Compound & Symmetry & Case & Functional & Remark & Result & measured \\
\hline
monoclinic C3GeSi4 & Cm & -4.5% uniaxial strain along [100] & DFT-PBEsol & - & cell length a 11.76 Å; b lattice parameter 3.239 Å; lattice constant c 5.719 Å; ρ 3.725 g/cm³; average nearest-neighbor distance 1.939 Å; shortest bond length from Si to its first coordination sphere 1.864 Å & - \\
monoclinic AsIn3PSb & Cm & - & DFT-PBE & - & cell length a 14.68 Å; b lattice parameter 4.423 Å; lattice constant c 6.256 Å; ρ 5.170 g/cm³; average nearest-neighbor distance 2.651 Å; ∠(a, c) of the conventional cell 115.2 degrees & - \\
tellurium-I & - & - & PBE+D3(BJ) & - & K0 36 GPa & bulk modulus = 23 GPa (298 K) \\
trigonal NiPd & P-3m1 & - & EAM (force field) & - & elastic stiffness c44 38.11 GPa; νH 0.355; polycrystalline longitudinal sound velocity 4.531 km/s; S-wave velocity of the polycrystalline material 2.150 km/s; θD^el 304.7 K & - \\
monoclinic ordered Tl2Ga0.5Al0.5Sb3 & Pm & - & PET-OMat-S (machine-learned potential) & without LO-TO splitting & highest Γ-point phonon frequency 271 1/cm & - \\
monoclinic carborundum (SiC) & C2/m & - & DFT-PBEsol & - & shortest distance between silicon and a neighbouring atom 1.880 Å & - \\
monoclinic germanium(IV) oxide (GeO2) & C2/c & - & PET-OMAD-S+D3(BJ) (machine-learned potential) & - & atomic volume 15 Å^3/atom & GeO2 (P42/mnm): volume = 9.21 Å³/atom (diffraction) \\
Li3AsO4 & I4/mmm & - & DFT-r2SCAN & doubtful: it includes the strain energy of another functional's geometry & heat of formation -1.9 eV/atom & Li3AsO4 (Pmn21): formation enthalpy = -1702.4 kJ/mol, or -2.2055 eV/atom (298.15 K) \\